1. TaNb2Cr2Mo (space group Cmmm), +2.4% (010) biaxial strain: HSE12 (remark: without LO-TO splitting) highest optical phonon frequency at Γ 262 1/cm
2. TaSiCSn (space group R3m): DFT-PBEsol (remark: without LO-TO splitting) highest optical phonon frequency at Γ 881 1/cm
3. Cd3ZnSe3Te (space group Pm), -2.4% (010) biaxial strain: Stillinger-Weber (force field) (remark: without LO-TO splitting) highest optical phonon frequency at Γ 310 1/cm
4. Ba3SrTa2O9 (space group P-3m1), -1% (0001) biaxial strain: DFT-r2SCAN (remark: without LO-TO splitting) highest optical phonon frequency at Γ 844 1/cm
5. RbLaAu2Br6 (space group R3), keeping the RbLaIn2Br6 lattice: DFT-r2SCAN (remark: without LO-TO splitting) highest optical phonon frequency at Γ 168 1/cm
6. Rh2CuZn3 (space group Cmmm): DFT-r2SCAN (remark: without LO-TO splitting) highest optical phonon frequency at Γ 256 1/cm
7. Sn2GeSi7 (space group R3m): DFT-r2SCAN (remark: without LO-TO splitting) highest optical phonon frequency at Γ 490 1/cm
8. SbGa3P3As (space group R3m): DFT-PBEsol (remark: without LO-TO splitting) highest optical phonon frequency at Γ 362 1/cm
9. MgCdZn2S4 (space group P-42m), +2% (001) biaxial strain: DFT-HSE06 (remark: without LO-TO splitting) highest optical phonon frequency at Γ 340 1/cm
10. SrAg2PbCl6 (space group R-3): DFT-PBEsol (remark: without LO-TO splitting) highest optical phonon frequency at Γ 227 1/cm
11. 1T-platinum(IV) sulfide (space group P-3m1), applied [1-100]–[0001] shear of +3.38%: GFN1-xTB (tight binding) (remark: doubtful: it relaxed to a cell whose proportions differ from the given one's by over 8%; without LO-TO splitting) highest optical phonon frequency at Γ 304 1/cm; vs observed: PtS2 (P-3m1): highest zone-centre phonon 343 cm⁻¹ (film, Raman)
12. Pd3Si2 (space group P-3m1): DFT-PBEsol (remark: without LO-TO splitting) highest optical phonon frequency at Γ 299 1/cm
13. NbAgCu4 (space group F-43m): PET-OMAD-S (machine-learned potential) (remark: without LO-TO splitting) highest optical phonon frequency at Γ 359 1/cm
14. IrPdCuAl (space group F-43m): GAM (remark: without LO-TO splitting) highest optical phonon frequency at Γ 314 1/cm
15. BaAs3 (space group C2/m): PET-OMAD-S (machine-learned potential) (remark: without LO-TO splitting) highest optical phonon frequency at Γ 240 1/cm
16. YLuPAsO8 (space group I-4m2): DFT-PBEsol (remark: without LO-TO splitting) highest optical phonon frequency at Γ 1028 1/cm
17. Cu2HgSnTe4 (space group I-42m), applied [110]–[001] shear of +2.25%: DFT-PBEsol (remark: without LO-TO splitting) highest optical phonon frequency at Γ 185 1/cm
18. zircon-type LuVO4 (space group I41/amd), at 6 GPa: DFT-PBEsol (remark: without LO-TO splitting) highest optical phonon frequency at Γ 939 1/cm; vs observed: LuVO4 (I41/amd) at ambient pressure: highest zone-centre phonon 901 cm⁻¹ (Raman)
19. Ba2ZnSbO6 (space group Fm-3m): vdW-DF2 (remark: without LO-TO splitting) highest optical phonon frequency at Γ 592 1/cm
20. CaIrSn (space group P4/nmm): PET-OMAD-S (machine-learned potential) (remark: without LO-TO splitting) highest optical phonon frequency at Γ 212 1/cm
21. V3C2N (space group Immm): MACE-MPA-0 (machine-learned potential) (remark: without LO-TO splitting) highest optical phonon frequency at Γ 672 1/cm
22. Hg2ZnSeTe2 (space group Imm2): SOGGA11 (remark: without LO-TO splitting) highest optical phonon frequency at Γ 173 1/cm
23. Au2CdSiSeTe3 (space group Cm): DFT-r2SCAN (remark: without LO-TO splitting) highest optical phonon frequency at Γ 364 1/cm
24. K2TlPO4 (space group Imm2): MACE-MPA-0 (machine-learned potential) (remark: without LO-TO splitting) highest optical phonon frequency at Γ 949 1/cm